evGW0@r²SCAN run on ordered Ga0.2In0.8N [Imm2] finished: computed Eg = 0.3 eV [experiment: Ga0.2In0.8N (alloy, P63mc): band gap = 0.98 eV (film, 10 K, photoluminescence)]
PBEsol0 run on BaMg2SbBi [P3m1] finished: computed Eg = 1.8 eV
rVV10 run on O [Cmcm], at 3 GPa finished: computed Eg = 0.8 eV
r²SCANh run on ScInPbCl6 [P312], on the lattice of ScInPbBr6 finished: computed Eg = 4.6 eV
vdW-DF-C09 run on ScAg3As2O8 [C2/m] finished: computed Eg = 1.1 eV
DFT (LDA) run on Be4SiGe [R-3m] finished: computed Eg = 0.0 eV
SG4 run on Ag2HgGeSe2Te2 [Fmm2] finished: computed Eg = 0.0 eV
DD-RSH-CAM run on Ga4Al2P3As3 [P-4m2], under uniaxial strain of +4.5% in the [100] direction finished: computed Eg = 1.7 eV
r²SCAN+D3(BJ) run on zinc indium gallium oxide Zn4InGaO7 [P63/mmc], under biaxial strain of +1.2% in the (0001) plane finished: computed Eg = 1.5 eV [experiment: Zn4InGaO7 (amorphous): optical gap = 2.85 eV (298 K, nominal target composition, film Zn content differs, Tauc plot)]
DFT (LDA) run on lanthanum rhodium gallium germanide LaRh2GaGe [I4mm] finished: computed Eg = 0.0 eV
TASK run on strontium scandium tantalum oxide Sr2ScTaO6 [P4/mmm], in the Ba2ScTaO6 lattice finished: computed Eg = 4.0 eV
DFT-HSE06 run on lanthanum gold germanide La4Au3Ge [Pmm2] finished: computed Eg = 0.0 eV
DFT-HSE06 run on ordered HgSe0.25Te0.75 [I-42m] finished: computed Eg = 0.0 eV
r²SCAN+rVV10 run on A15 W finished: computed Eg = 0.0 eV [experiment: band gap = 0 eV (β, a metal, no gap)]
r²SCAN+D3(BJ) run on ordered W0.5Mo0.5S2 [P-6m2] finished: computed Eg = 1.0 eV [experiment: W0.5Mo0.5S2 (alloy, P63/mmc): band gap = 1.4 eV (photoluminescence at ambient conditions)]
DFT-r2SCAN run on Mg2Zn3CdS2Se4 [P1] finished: computed Eg = 2.4 eV
DSH run on AgCNS [R3m], under uniaxial strain of +1.5% in the [1-100] direction finished: computed Eg = 4.9 eV [experiment: AgCNS (C2/c): band gap = 3.4 eV (powder, nanostructure, diffuse reflectance)]
DFT-r2SCAN run on ordered In0.5Al0.5Sb [P3m1] finished: computed Eg = 0.9 eV
DFT-HSE06 run on Ti-Pd-Zn compound TiPd2Zn [P4/mmm] finished: computed Eg = 0.0 eV
DFT-HSE06 run on LaRuNAs [P4/nmm] finished: computed Eg = 0.0 eV
DFT-PBEsol run on ordered Cs0.25K0.25Rb0.5LiTe [I4mm] finished: computed Eg = 2.3 eV
HISS+SOC run on ordered Cd0.8Hg0.2S0.6Te0.4 [R3m] finished: computed Eg = 0.3 eV
DFT-HSE06 run on rubidium yttrium ruthenium hydride RbYRuH6 [F-43m], in the KYRuH6 lattice finished: computed Eg = 3.5 eV
DFT-HSE06 run on Ta2ZrWC2 [P3m1] finished: computed Eg = 0.0 eV
SCAN0 run on strontium copper bismuth telluride SrCuBiTe3 [P21/m] finished: computed Eg = 2.0 eV
HISS+SOC run on Ba-Rh-Pd compound Ba2RhPd [R3m] finished: computed Eg = 0.0 eV
DFT-r2SCAN run on zinc gallium silicide ZnGa3Si4 [Imm2], in the ZnGa3Al4 lattice finished: computed Eg = 0.0 eV
DFT-HSE06 run on potassium copper oxide KCuO [I4/mmm] finished: computed Eg = 2.9 eV
DFT-HSE06 run on scandium tungsten nitride ScWN3 [Pm], in the YWN3 lattice finished: computed Eg = 1.4 eV
DFT-HSE06 run on VGeO4 [I-4], -3% uniaxial strain along [001] finished: computed Eg = 2.7 eV
DD-RSH-CAM run on SrBrI [C2/m] finished: computed Eg = 6.5 eV [experiment: SrBrI (Pnma): optical gap = 5.7 eV (78 K)]
DFT-HSE06 run on MnCN2 [P-6m2], in the FeCN2 lattice (remark: doubtful) finished: computed Eg = 1.6 eV [experiment: unstrained MnCN2 (R-3m): band gap = 3.4 eV (powder, 295 K, N K-edge X-ray emission and absorption)]